DFT results

[r²SCAN] monoclinic Ca7Nb2O12 (P2/c): cell volume per atom = 13.5 Å^3/atom
[r2SCAN+rVV10] monoclinic Ag2ZnSnS4 (Pm): cell volume per atom = 20.5 Å^3/atom
[r2SCAN+U] trigonal Ac3FeAl2O9 (P-3m1): cell volume per atom = 11.9 Å^3/atom
[r²SCAN] cubic CoIrGa2 (Fm-3m): cell volume per atom = 13.0 Å^3/atom
[r²SCAN] orthorhombic Cd2BeO3 (Cmc2_1): cell volume per atom = 12.1 Å^3/atom
[r²SCAN] tetragonal Ti3TaO3N (P4mm): cell volume per atom = 11.7 Å^3/atom
[r²SCAN] tetragonal Ta5IrGa2 (I4/mcm): cell volume per atom = 16.9 Å^3/atom
[HSE06+D3] orthorhombic Cs5AsS4 (Cmc2_1): cell volume per atom = 36.4 Å^3/atom
[r2SCAN+rVV10] tetragonal Cs3Ga2AlTe6 (I-4m2): cell volume per atom = 35.9 Å^3/atom
[r²SCAN] orthorhombic RbBaHfTaO6 (Cmcm): cell volume per atom = 14.9 Å^3/atom
[r²SCAN] cubic Tm2O3: cell volume per atom = 14.0 Å^3/atom [measured: volume = 14.43 Å³/atom (diffraction)]
[optB88-vdW] monoclinic Li2H4TeO6 (C2/m): cell volume per atom = 8.5 Å^3/atom
[r²SCAN] triclinic La2Mo2O9 (P1): cell volume per atom = 14.3 Å^3/atom
[r²SCAN] KLaNb4O12 (Amm2): cell volume per atom = 13.8 Å^3/atom
[r2SCAN+rVV10] tetragonal CrGeO5 (P4/n): cell volume per atom = 11.3 Å^3/atom
[r2SCAN+rVV10] Ag (P-31m): cell volume per atom = 17.8 Å^3/atom [measured: Ag (Fm-3m): volume = 17.05 Å³/atom (293 K, diffraction)]
[r²SCAN] Mg3In4Ga (I4/mmm): cell volume per atom = 22.5 Å^3/atom
[r2SCAN+rVV10] hexagonal TlHf4Te5 (P-6m2): cell volume per atom = 25.3 Å^3/atom
[LDA] monoclinic Zn24S23 (Pm): cell volume per atom = 18.5 Å^3/atom
[r2SCANh] monoclinic Cu15In8Al8RhS32 (P2): cell volume per atom = 19.9 Å^3/atom
[LDA] rock-salt GaN (Fm-3m): cell volume per atom = 9.1 Å^3/atom [measured: GaN (P63mc): volume = 11.52 Å³/atom (diffraction)]
[r²SCAN] MgGa14TcN16 (Cm): cell volume per atom = 11.6 Å^3/atom
[r2SCAN+rVV10] orthorhombic Sr2CdAs2 (Cmc2_1): cell volume per atom = 31.0 Å^3/atom [measured: volume = 28.52 Å³/atom (150 K, diffraction)]
[r²SCAN] cubic PtAg7 (Fm-3m): cell volume per atom = 16.9 Å^3/atom
[r²SCAN] Hf3ZrN4 (P63/mmc): cell volume per atom = 11.7 Å^3/atom
[HSE] monoclinic Cs2Cu2ThS4 (C2/m): cell volume per atom = 26.3 Å^3/atom
[r²SCAN] rhombohedral Ba2PbZrO6 (R-3): cell volume per atom = 15.2 Å^3/atom
[r²SCAN] Mo2N3 (P63/mcm): cell volume per atom = 11.0 Å^3/atom
[r²SCAN] cubic Ba7CaO8 (Fm-3m): cell volume per atom = 20.4 Å^3/atom
[r²SCAN] tetragonal Ca4SnAs4 (P-42_1c): cell volume per atom = 27.9 Å^3/atom
[r²SCAN] monoclinic Na15Cu(CN2)8 (Cm), no spin: cell volume per atom = 12.7 Å^3/atom
[r²SCAN] monoclinic Ag2Te3O8 (P2_1/c): cell volume per atom = 14.8 Å^3/atom